Calculated properties

manganese tetraboride(010) slab (Pnnm), t_film = 16.0 Å | hybrid DFT (HSE06) | density of states within about 0.2 eV of the Fermi level: 0.068 states/eV per atom | largest spin moment on one atom: 2.167 μB
fergusonite YNbO4 (C2/c), Lu substituting for Nb, 1 in 4 | BLYP | calculated widest gap near the Fermi level: 2.988 eV | calculated gap between filled and empty levels: 0.334 eV; vs measured: undoped YNbO4 (C2/c): band gap = 4.1 eV (powder, absorption edge and luminescence excitation)
Cr2 Hf2 N5 Ti1 (R-3m), neutral Cr on the Ti site (CrTi), 40-atom supercell, referenced to the pure elements | r²SCAN+rVV10 | defect formation energy: 2.67 eV
ordered Hf0.5Zr1.5S3 (C2/m), C substitutional on S (CS) (site 2 of 2), site fraction 1/18 | HISS (remark: doubtful: the cells may differ in a second way, such as a distortion that only some of them made, so their differences needn't come from the stated change) | density of states within about 0.4 eV of the Fermi level: 0.283 states/eV per atom
Cd1 Sb2 Si1, slab cut parallel to the (110) plane, ≈9-Å-thick layer, indices in the ordered crystal's lattice basis | hybrid DFT (HSE06) | ionization energy: 4.98 eV
Au1 Ba1 In2 Si1(100) slab (I4mm), t_film = 4.6 Å | hybrid DFT (HSE06) | calculated band gap: 0.00 eV
La1 Pd9 Y2 (P4/mmm) | hybrid DFT (HSE06) | density of states within about 0.4 eV of the Fermi level: 0.233 states/eV per atom
Ti3Si5C8 (Cm) | DFT (r2SCAN) | lattice constant a: 21.20 Å | lattice constant b: 3.166 Å | lattice constant c: 5.592 Å